Simulation summary

We ran HSE06+BSE on Ca3Al3Sn2SbO14 in P321 and found that its 589 nm refractive index with excitonic contributions included is 1.884.
We ran HSE06+BSE on NiPbH₆ in R-3m ((10-10) biaxial strain, ε = +2.4%) and found that its 589 nm refractive index with excitonic contributions included is 3.352.
Measurements on CN (Pbca) find a refractive index of 1.462 (film, at 670 nm, 100 K, two-laser interferometry). We ran HSE06+BSE on CN in Pnnm (external pressure of 8 GPa) and found that its 589 nm refractive index with excitonic contributions included is 2.285.
We ran HSE06+BSE on YLuIn₂O₆ in P-3m1 and found that its 589 nm refractive index with excitonic contributions included is 2.097.
When GaBN₂ in P-4m2 (uniaxial strain ε = +2% along [110]) is calculated with HSE06+BSE, the 589 nm refractive index with excitonic contributions included is 2.394.
We ran HSE06+BSE on Mg₆SnO₈ in Fm-3m ((001) biaxial strain, ε = +1.5%) and found that its 589 nm refractive index with excitonic contributions included is 1.845.
When C₆N₄ (tetracyanoethylene) in Pm-3m is calculated with HSE06+BSE, the 589 nm refractive index with excitonic contributions included is 2.153.
When HgF in I4/mmm (at 0.5 GPa) is calculated with G0W0+BSE, the 589 nm refractive index with excitonic contributions included is 2.203.
When Ge₃Cl₂Br₄ in P-3m1 is calculated with HSE06+BSE, the 589 nm refractive index with excitonic contributions included is 2.680.
When BeZn₃S₃Se in Cm is calculated with G0W0+BSE, the 589 nm refractive index with excitonic contributions included is 2.469.
When Mg₂Sc₂O₅ in P6₃/mmc (uniaxial strain ε = -4.5% along [1-100]) is calculated with HSE06+BSE, the 589 nm refractive index with excitonic contributions included is 1.976.
When Ga2SiGeO6 in P31m (at 12 GPa) is calculated with HSE06+BSE, the 589 nm refractive index with excitonic contributions included is 1.920.
We ran HSE06+BSE on BaZrO₃ (barium zirconate) in I4/mcm (strained +4.5% in shear between [110] and [001]) and found that its 589 nm refractive index with excitonic contributions included is 2.242.
When Mg3ZnO4 in Cmmm is calculated with HSE06+BSE, the 589 nm refractive index with excitonic contributions included is 1.854.
When NaLaZr₂O₆ in Pmn2₁ is calculated with HSE06+BSE, the 589 nm refractive index with excitonic contributions included is 2.212.
We ran HSE06+BSE on Ga₂AlB₂N₅ in R3m (external pressure of 3 GPa) and found that its 589 nm refractive index with excitonic contributions included is 2.303.